With DFT (PBEsol), we obtain for CaMgLi (space group I4mm) an electrical resistivity at 300 K of 15 μΩ-cm.
Calculations on ThSrBr6 (space group R-3, rhombohedral) (-2% biaxial strain in the (0001) plane) with hybrid DFT (HSE06) yield a computed bandgap of 5.4 eV.
With GAM, we obtain for Sn4Cr (space group Im-3m, cubic) (on the lattice of CrAl4) a magnetic moment per atom of 0.4 μB per atom.
Experiment gives unstrained GeO2 (P42/mnm) an electronic permittivity of 4.1 (in the basal plane). Experiment gives unstrained GeO2 (hexagonal, P3121) a size of the birefringence of 0.04. Experiment gives unstrained GeO2 (quartz, P3121) a refractive index of 1.735. With r2SCAN+D3(BJ), we obtain for α-quartz GeO2 (space group P3_121, trigonal) (+3% biaxial strain in the (0001) plane) a softest optical mode frequency at q = 0 (negative if unstable) of 112.7 cm-1, an average electronic part of the relative permittivity of 2.904, a static refractive index n(0) averaged over directions of 1.704 and an extraordinary minus ordinary refractive index of 0.012.
Calculations on In2HgCu2S5 (space group Cm, monoclinic) with hybrid DFT (HSE06) yield a formation energy of -0.6 eV atom⁻¹.
Calculations on Al2ZrSi (space group I4/mmm, tetragonal) with DFT (r2SCAN) yield a computed bandgap of 0.0 eV.
With SOGGA, we obtain for Ba4Si3O10 (space group I4/mmm, tetragonal) an electron effective mass of 0.44 m0.
Calculations on BiSc2NaO6 (space group R3, rhombohedral) with optPBE-vdW yield a computed minimum vertical band gap of 1.567 eV.